Computed values

When In2Ga3N5 (C2, no. 5) is calculated with PET-MAD-S 1.6+D3(BJ) (machine-learned potential), the lowest Γ-point phonon frequency excluding acoustic modes (imaginary reported as negative) is 140.1 1/cm. When Sn2Si3Ge5 (Imm2) (-1.5% uniaxial strain along [010]) is calculated with GFN1-xTB (tight binding), the mean atomic volume is 24.6 A^3/atom. We ran GGA-PBE on a sheet of MoS2 and found that its computed electronic band gap is 1.68 eV. We ran HSE on Ba2NiCrO6 (P4/mmm, no. 123) and found that its largest local spin magnetic moment μ_spin is 0.848 μB. When wurtzite LiF is calculated with PET-OMAD-S (machine-learned potential), the mean atomic volume is 10.0 A^3/atom. Measurements on LiF (Fm-3m) find a volume of 8.17 Å³/atom (diffraction). When ZnFeO2 (P4/mmm, no. 123) is calculated with GGA-PBEsol, the magnetic moment per atom is 0.77 μB/atom. We ran GGA-PBEsol on KLaHf2O6 (I-42m, no. 121) and found that its computed minimum direct energy gap is 4.077 eV. When HfCoNiSi2 (Cmme) is calculated with GGA-PBEsol, the theoretical density is 8.942 g/cm³, the mean nearest-neighbor separation is 2.345 Å, the unit cell dimension a is 5.227 Å, the lattice parameter b is 9.614 Å and the unit-cell edge length c is 5.208 Å. When Pb3ZrNb2O9 (Cmmm, no. 65) (on the lattice of Pb3ZrTi2O9) is calculated with r²SCAN, the mean nearest-neighbor separation is 2.158 Å and the ⟨d⟩ from the Nb site to its 6 NNs is 1.994 Å. We ran MEAM (force field) on alpha′-CoFe and found that its shear modulus (VRH average) is 83.08 GPa, its VRH Young's modulus is 220.8 GPa, its c11 is 254.4 GPa, its c12 is 195.7 GPa, its c44 is 161.3 GPa and its isotropic Poisson ratio (VRH) is 0.329. When Ge9Si (I-4m2, no. 119) is calculated with Tersoff (force field), the c44 is 67.31 GPa. When Mg2VP2O9 (I4cm, no. 108) is calculated with PBE+U, the magnetic moment per atom is 0.07 μB/atom. When HfZr2N3 (P2/m, no. 10) is calculated with r²SCAN, the mean atomic volume is 11.9 A^3/atom. When Nb3ZrN4 (C2/m, no. 12) is calculated with GGA-PBEsol, the mean atomic volume is 10.8 A^3/atom. We ran GGA-PBEsol on TiWMoSi6 (Fmm2) and found that its near-Fermi-level density of states (DOS, window half-width ≈ 0.2 eV) is 0.324 states/eV per atom. We ran GGA-PBEsol on CuTaS3 (Pnma, no. 62) and found that its CBM effective mass is 0.77 mₑ.